Computed values

Q: What does DFT-PBEsol give for Ge2FeTaO6 (P4/mmm)?
A: The density is 6.847 g cm⁻³, the average nearest-neighbor distance is 2.019 Å, the lattice parameter a is 3.889 Å, the c lattice constant is 7.667 Å and the average nearest-neighbor distance at the 12-coordinate Ge site is 2.751 Å.

Q: What does GLLB-SC give for a nanosheet of InTe (+2% in-plane biaxial strain)?
A: The effective mass of electrons is 0.16 mₑ.

Q: What does DFT-HSE06 give for FeSbO4 (Cmmm) (under uniaxial strain of +1.2% in the [010] direction)?
A: The net magnetic moment μ is 0.00 μ_B/atom.

Q: What does DFT-PBE give for Pb3ZrTi2O9 (P4/mmm)?
A: The theoretical smallest valence-to-conduction band gap at the same k-point is 1.680 eV.

Q: What does PET-OMAD-S (machine-learned potential) give for SnSi13 (R3) (constrained to the GeSi13 lattice)?
A: The polycrystalline shear modulus in the Voigt-Reuss-Hill approximation is 45.58 GPa, the VRH-averaged elastic modulus E is 117.8 GPa, the elastic constant C11 is 162.4 GPa, the elastic constant C12 is 64.66 GPa, the elastic constant C13 is 56.60 GPa and the elastic constant C33 is 171.6 GPa.

Q: What does DFT-r2SCAN give for PtNi3GeSi3 (Pm)?
A: The density of electronic states g(E) within roughly 0.2 eV on either side of the Fermi level is 0.272 states/eV per atom.

Q: What does DFT-r2SCAN give for Sn3Si5 (P-43m)?
A: The average volume per atom is 25.2 Å3/atom.

Task: estimate the DFT-r2SCAN result for antifluorite Be2C (under uniaxial strain of -1.5% in the [111] direction).
Answer: average volume per atom 6.6 Å3/atom
Experiment gives unstrained Be2C (Fm-3m) a volume of 6.77 Å³/atom (diffraction).

Task: estimate the DFT-HSE06 result for baddeleyite TiO2 ((100) in-plane biaxial strain of +1%) (remark: doubtful: it includes the strain energy of another functional's geometry).
Answer: energy relative to the unstrained structure 1.727 meV atom⁻¹

Task: estimate the DFT-PBE result for LaMnAl4 (Pmma).
Answer: net magnetic moment μ 0.28 μ_B/atom

Task: estimate the DFT (LDA) result for Sr2HfTiO6 (I4/m) (remark: doubtful).
Answer: hole effective mass (harmonic mean over directions) 2.122 mₑ

Task: estimate the DFT-PBEsol result for MoCo2B4 (Immm) ((010) in-plane biaxial strain of +3%).
Answer: lattice parameter a 3.097 Å, b 2.969 Å, c lattice constant 12.73 Å, density 7.291 g cm⁻³, average nearest-neighbor distance 1.969 Å and minimum first-shell distance around B 1.836 Å
Experiment gives MoCo2B4 (Immm) a = 3.013, b = 3.072, c = 12.524 Å (single crystal, 293 K, single-crystal X-ray diffraction, on the paper's own axes).

Q: What does DFT-r2SCAN give for CaInGe (P-62m)?
A: The formation energy is -0.51 eV per atom.

Task: estimate the DFT-PBEsol result for cubic KCrF3.
Answer: formation energy -2.46 eV per atom

Task: estimate the HSE06@PBE result for HfZrO4 (Cmmm).
Answer: theoretical smallest valence-to-conduction band gap at the same k-point 5.666 eV

Q: What does PBE+D3(BJ) give for Ag5CuSn6 (P-3m1) ((0001) in-plane biaxial strain of -0.5%) (remark: doubtful)?
A: The energy relative to the unstrained structure is 0.526 meV atom⁻¹.